DFT results

Within r2SCAN meta-GGA, Ti$_{6}$ZrScN$_{8}$ (Fm$\bar{3}$m) is found to have a ΔE$_{f}$ of -1.92 eV/atom.
CoNiBeSi (F-43m) was studied in r2SCAN meta-GGA, where its ΔE$_{f}$ equals -0.50 eV/atom.
Within r2SCAN meta-GGA, ScIn7O12 (C2/c) is found to have a ΔE$_{f}$ of -2.09 eV/atom.
Within r2SCAN meta-GGA, Hf$_{6}$O$_{11}$S (P2$_{1}$/c) is found to have a ΔE$_{f}$ of -3.61 eV/atom.
Within r2SCAN meta-GGA, KB$_{9}$As$_{2}$P$_{8}$ (C222) is found to have a ΔE$_{f}$ of -0.43 eV/atom.
Rb4Ge12Si11 (Pm-3n) was studied in r2SCAN+rVV10, where its ΔE$_{f}$ equals -0.06 eV/atom.
Rh$_{6}$Pd$_{30}$Te$_{23}$ (P1) was studied in r2SCAN meta-GGA, where its ΔE$_{f}$ equals -0.34 eV/atom.
Within r2SCAN meta-GGA, WIn$_{18}$N$_{20}$ (Pmn2$_{1}$) is found to have a ΔE$_{f}$ of -0.10 eV/atom.
Within r2SCAN meta-GGA, AlK$_{3}$O$_{3}$ (C2/m) is found to have a ΔE$_{f}$ of -2.17 eV/atom.
Within r2SCAN+U, MnV$_{2}$P$_{2}$O$_{8}$ (P2$_{1}$/c) is found to have a ΔE$_{f}$ of -2.42 eV/atom.
InMg$_{2}$N (P6$_{3}$/mmc) was studied in r2SCAN+rVV10, where its ΔE$_{f}$ equals -0.59 eV/atom.
Within r2SCAN meta-GGA, Sn$_{2}$AuPd$_{5}$ (Cmmm) is found to have a ΔE$_{f}$ of -0.43 eV/atom.
Within r2SCAN meta-GGA, Nb$_{3}$MnO$_{4}$ (Pm$\bar{3}$n) is found to have a ΔE$_{f}$ of -2.09 eV/atom.
Within r2SCAN+U+rVV10, Cs2La2Ti3O10 (C2/c) is found to have a ΔE$_{f}$ of -3.33 eV/atom.
Sn$_{3}$Th$_{5}$ (P6$_{3}$/mcm) was studied in r2SCAN meta-GGA, where its ΔE$_{f}$ equals -0.56 eV/atom. Measurements on it find a formation enthalpy of -510.4 kJ/mol, or -0.6612 eV/atom (298 K, direct synthesis calorimetry).
AuCd2Ag8GdGe4Te8Se8 (C2, No. 5) was studied in r2SCAN+rVV10, where its ΔE$_{f}$ equals -0.28 eV/atom.
InCdHgAgSe$_{4}$ (I$\bar{4}$) was studied in r2SCAN+rVV10, where its ΔE$_{f}$ equals -0.49 eV/atom.
Ti$_{2}$CaO$_{5}$ (P1) was studied in HSE06 hybrid DFT, where its ΔE$_{f}$ equals -3.22 eV/atom.
Within r2SCAN meta-GGA, LaPd2Sn (P2/m) is found to have a ΔE$_{f}$ of -0.86 eV/atom.
Nb$_{14}$S$_{5}$ (Pnma) was studied in r2SCAN meta-GGA, where its ΔE$_{f}$ equals -0.65 eV/atom.
Within r2SCAN+rVV10, CdSiTe3 (C2221) is found to have a ΔE$_{f}$ of -0.24 eV/atom.
Within r2SCAN meta-GGA, GdLiH$_{2}$O (Pnma) is found to have a ΔE$_{f}$ of -1.54 eV/atom.
Within r2SCAN meta-GGA, Cs2Cd3S4 (C222) is found to have a ΔE$_{f}$ of -1.02 eV/atom.
ZrSb3 (Pmc21) was studied in r2SCAN+D4, where its ΔE$_{f}$ equals -0.41 eV/atom.